Calculated properties

compound  space group  case  measured  method  remark  result
α-quartz-type GaAsO₄  P3₁21, no. 152  -  C11 = 59.32 GPa (single crystal, Brillouin spectroscopy), C12 = 21.1 GPa (single crystal, Brillouin spectroscopy)  revPBE  -  modulus of elasticity in shear (isotropic) 23.4 GPa; Young's modulus (isotropic average) 57.0 GPa; ν_iso 0.218; C11 53.9 GPa; C12 17.2 GPa; C13 22.1 GPa
ZrSiS  P4/nmm, no. 129  -  highest zone-centre phonon = 347 cm⁻¹ (tetragonal PbFCl-type, single crystal, 300 K, Raman spectroscopy)  r2SCAN, harmonic  without LO-TO splitting  highest-frequency Γ mode without LO–TO splitting 345 cm^-1
cubic NiS₂  -  -  a = 5.687 Å  r2SCAN0  -  unit-cell edge length a 5.765 Å
KBO₂  R3̄c, no. 167  -  formation enthalpy = -981.6 kJ/mol (298.15 K)  LAK  -  formation enthalpy -2.48 eV atom⁻¹
zinc-blende CdTe  -  -  shear modulus = 14.2 GPa, Young's modulus = 36.52 GPa (cubic), Poisson's ratio = 0.4, C11 = 53.5 GPa (300 K), C12 = 36.5 GPa (cubic, single crystal, 300 K, ultrasonic or resonance frequency)  rev-vdW-DF2  -  modulus of elasticity in shear (isotropic) 12.8 GPa; Young's modulus (isotropic average) 34.5 GPa; ν_iso 0.349; C11 48.2 GPa; C12 33.1 GPa; C13 33.1 GPa
AuCu3-type YPd₃  -  -  formation enthalpy = -316 kJ/mol, or -0.8188 eV/atom (direct synthesis calorimetry)  r2SCANh  -  formation enthalpy -0.95 eV atom⁻¹
FeSi-type OsSi  P213  on the r2SCAN structure  formation enthalpy = -65.2 kJ/mol (298 K)  RPA  -  formation enthalpy -0.33 eV atom⁻¹
LuCo3B2  P6/mmm  -  volume = 10.77 Å³/atom (diffraction)  revPBE+D3  -  volume per atom 10.3 Å³/atom